As measured, GaTe (C2/m) has a bulk modulus of 30 GPa (lattice constants under pressure). DFT-HSE06 predicts that rock-salt gallium telluride has a K$_0$ of 54 GPa.
DFT-HSE06 gives Li2CuSbS4 in Pc (+2% biaxial strain in the (001) plane, other dimensions held) an onset of the high-absorption region (α ≥ 10/μm) of 2.410 eV, an optical reflectance for 589 nm light of 23.07 %, a RI at 589 nm of 2.848, an extinction coefficient k at 589 nm of 0.027, a RI at 193 nm of 2.608 and an extinction coefficient k at 193 nm of 0.660.
DFT-HSE06 predicts that orthorhombic HfWV$_2$Si$_4$ in Pmm2, no. 25 has a calculated energy band gap of 0.00 eV.
TPSS gives RhTeBr in C2/m a reciprocal of the direction-averaged inverse hole effective mass of 0.933 m0.
DFT-PBEsol predicts that monoclinic Rb2PdPtO4 in C2 (Amm2 order) (remark: doubtful: it relaxed to a cell whose proportions differ from the given one's by over 8%) has a mean atomic volume of 21.4 Å^3/atom.
DFT (LDA) predicts that orthorhombic ScZnAlSn in Pmmm, no. 47 has a wavenumber of the lowest-lying optical phonon at the Brillouin zone centre (negative if imaginary) of 104.5 cm-1.
PET-OMAD-S (machine-learned potential) gives Pb2Cd3SnS6 in P3m1 an E$_{form}$ of -0.52 eV atom⁻¹.
PBEsol+D3 predicts that tetragonal BaAgPS$_4$ in I-4, no. 82 (remark: doubtful: it relaxed to a cell whose proportions differ from the given one's by over 8%) has a CBM effective mass of 1.84 m0.
BEEF-vdW gives cubic FeIr$_3$ in Pm-3m, no. 221 (+2.25% equibiaxial strain in (111), other strain components zero) a magnetic moment per atom of 0.00 μ_B/atom.
PET-OMat-S (machine-learned potential) gives tetragonal MgMnSe$_2$ in P-4m2, no. 115 an E$_{form}$ of -0.83 eV atom⁻¹.
LAK predicts that trigonal W$_2$MoSiC$_4$ in P3m1, no. 156 (P3m1 ordering, 10% unlike pairs) (remark: doubtful: it includes the strain energy of another functional's geometry) has an energy relative to the P3m1 ordering with 20% unlike pairs of -34.26 meV/atom.
PBEsol+SOC predicts that orthorhombic ordered Cd$_{0.5}$Zn$_{0.5}$S in Amm2, no. 38 has a calculated energy band gap of 0.00 eV.
DFT-PBEsol gives tetragonal ordered Hf$_{0.5}$Ti$_{2.5}$Sn$_2$ in P4/m, no. 83 (+1.5% (001) biaxial strain) a density of states N(E) averaged over approximately E$_F$ ± 0.2 eV of 0.928 states/eV per atom, an energy relative to the unstrained structure of 5.634 meV/atom and an average in-plane stress (tensile positive) of 3.145 GPa.
DFT-PBEsol predicts that hexagonal Mg$_2$PdAl in P6$_3$/mmc, no. 194 (remark: without LO-TO splitting) has a highest-frequency Γ mode without LO–TO splitting of 325 cm-1.
DFT-PBEsol predicts that trigonal Ba$_3$FeSn$_2$O$_9$ in P-3m1, no. 164 (-1.6% strain applied along the [11-20] axis) has a density of states N(E) averaged over approximately E$_F$ ± 0.4 eV of 0.160 states/eV per atom, a spin polarization around the Fermi energy of 6.96 %, a maximum spin magnetic moment on a single atom of 3.152 μ_B, an energy relative to the unstrained structure of 2.296 meV/atom and a tension-positive uniaxial stress of -3.260 GPa.
SOGGA11 gives tetragonal Ir$_4$Pt$_5$ in I4/mmm, no. 139 a density of states N(E) averaged over approximately E$_F$ ± 0.2 eV of 1.403 states/eV per atom.